corundum-type dititanium trioxide by GGA-PBEsol (remark: doubtful) → electronic DOS in a window of about ±0.2 eV centered on the Fermi energy 0.405 states/eV per atom
WSTe [R3m] by PBE+D3(BJ) → lattice parameter along the a axis 3.324 Å, unit cell dimension c 19.13 Å, density 9.344 g/cm³, avg. NN distance r_NN 2.523 Å
WHf2 [Cmmm], +2.4% uniaxial strain parallel to [010] by GGA-PBEsol → average volume per atom 19 Å3/atom
Ge7Sn3 [Imm2] by SevenNet-l3i5 (machine-learned potential) → B_0 54 GPa
MoW3Te8 [Pmm2] by GLLB-SC → hole effective mass (harmonic mean over directions) 0.514 m₀
Hf2ZrSe6 [P-3m1], +0.8% biaxial strain in the (0001) plane by PBE+D3(BJ) → lowest ω_opt(Γ) (< 0 if imaginary) 20.94 1/cm
InAuCl4 [C2/m], under an applied pressure of 2 GPa by LDA (VWN) → m_e* 0.35 m₀
Te [Pm-3m], +1.5% shear strain between [110] and [001] by GGA-PBEsol (remark: doubtful: the differences between the cells may be largely numerical noise or rounding) → electronic DOS in a window of about ±0.2 eV centered on the Fermi energy 0.575 states/eV per atom
2H-SnS2 [P-3m1], +2% uniaxial strain along [1-100] by GW (G0W0 from PBE) → theoretical smallest direct gap 2.348 eV; vs lab value: unstrained SnS2 (CdI2 type (C6), P-3m1): smallest direct gap = 2.88 eV (direct transition, optical absorption)
ZnAuNiPd [P4222] by SCAN (remark: doubtful: it includes the strain energy of another functional's geometry) → energy relative to the ordered F-43m structure 14.44 meV/atom
HfNiGeSi [Pm], -1.2% biaxial strain in the (001) plane by GGA-PBE → longest center-to-vertex distance in the Si coordination polyhedron 2.414 Å, lattice strain perpendicular to the (001) planes 1.142 %
sodium yttrium tetrafluoride [R-3m], +0.5% uniaxial strain parallel to [0001] by rVV10 → average volume per atom 14 Å3/atom
Cu3AsS4 [Pmn21] by PET-MAD-S 1.6 (machine-learned potential) → average volume per atom 18 Å3/atom; vs lab value: volume = 18.37 Å³/atom (diffraction)
Ag3Cl2Br [Immm] by revPBE → B_0 30 GPa
BiLi5O [F-43m], under an applied pressure of 8 GPa by GW (G0W0 from PBE) → theoretical E_gap 1.4 eV
1T-hafnium(IV) selenide, under an applied pressure of 2 GPa by PBE+D3(BJ) → lattice parameter along the a axis 3.676 Å, unit cell dimension c 5.899 Å, density 8.091 g/cm³, avg. NN distance r_NN 2.655 Å, shortest Se–neighbor distance in the first coordination shell 2.655 Å, longest center-to-vertex distance in the Se coordination polyhedron 2.655 Å; vs lab value: HfSe2 (CdI2 type, P-3m1) at ambient pressure: a = 3.748 Å; HfSe2 (P-3m1) at ambient pressure: density = 7.46 g/cm³
Cs2Sn4Cl5Br5 [Cm], +2.4% uniaxial strain along [100] by GGA-PBE → average volume per atom 37 Å3/atom
titanium orthosilicate [Pmn21] by GGA-PBEsol → m_e* 1.16 m₀
Zn4S3Se [P3m1] by WC → theoretical E_gap 1.5 eV
MoTe2, sheet by GGA-PBE → m_e* 0.56 m₀
Mg4Dy6PdNi12 [Im-3m] by GGA-PBE → formation energy from the elements -0.4 eV per atom
AlIn2Cu3O6 [P-3m1], -0.5% equibiaxial strain in (10-10) by GGA-PBEsol → unit cell dimension c 17.25 Å, density 6.083 g/cm³, avg. NN distance r_NN 1.895 Å, shortest O–neighbor distance in the first coordination shell 1.825 Å, longest center-to-vertex distance in the O coordination polyhedron 2.031 Å, lattice strain perpendicular to the (10-10) planes 0.548 %
SnHfO4 [Pmma] by r²SCAN → average volume per atom 20 Å3/atom
V2CuAuS4 [P-6m2] by GGA-PBE → formation energy from the elements -0.6 eV per atom